Q: What does DFT-r2SCAN give for the (100) surface of LaSH (P4/nmm) (8.1 Å film)?
A: The ionization potential is 4.34 eV.

Q: What does DFT (LDA) give for the (1 1 0) surface of InSb-I (4.6 Å film)?
A: The ionization potential is 4.96 eV.
Experiment gives it an ionisation energy of 4.77 eV (single crystal, (110) face, photoelectric threshold).

Task: estimate the DFT-PBEsol result for the (10-10) surface of hexagonal CdS (3.6 Å film).
Answer: ionization potential 5.73 eV
In the lab, CdS (P63mc) shows an ionisation energy of 7.26 eV (photoemission).

Q: What does DFT (LDA) give for the (1 1 0) surface of zinc blende SZn (F-43m, No. 216) (7.6 Å film)?
A: The ionization potential is 6.08 eV.
Experimentally, it has an ionisation energy of 7.5 eV ((110) face, photoemission).

Q: What does DFT-PBEsol give for the (11-20) surface of wurtzite GeSi (P63mc, No. 186) (5.9 Å film, hydrogen-capped)?
A: The ionization potential is 5.08 eV.

Task: estimate the DFT (LDA) result for a sheet of Bi2GeSe2Te2 (R3m, No. 160) (1 layer) (remark: doubtful).
Answer: ionization potential 4.67 eV

Task: estimate the DFT-PBE result for the (100) surface of SnSiO4 (P21) (9.3 Å film).
Answer: ionization potential 8.11 eV

Q: What does PBE+D3(BJ) give for a sheet of S3Se5Sn4 (Cm, No. 8) (2 layers) (remark: doubtful)?
A: The ionization potential is 6.10 eV.

Task: estimate the DFT-HSE06 result for a sheet of S3Sb2 (Pnma, No. 62) (2 layers).
Answer: ionization potential 5.75 eV

Task: estimate the PBEsol+U result for the (1 1 0) surface of rutile O2Ti (P42/mnm, No. 136) (6.5 Å film).
Answer: ionization potential 7.38 eV
Experimentally, it has an ionisation energy of 8.2 eV ((110) face).

Q: What does rSCAN give for the (010) surface of InGaAl2Sb4 (Cm) (11.0 Å film)?
A: The ionization potential is 4.96 eV.

Task: estimate the DFT-HSE06 result for a sheet of Mo4SeS3Te4 (remark: doubtful).
Answer: ionization potential 6.21 eV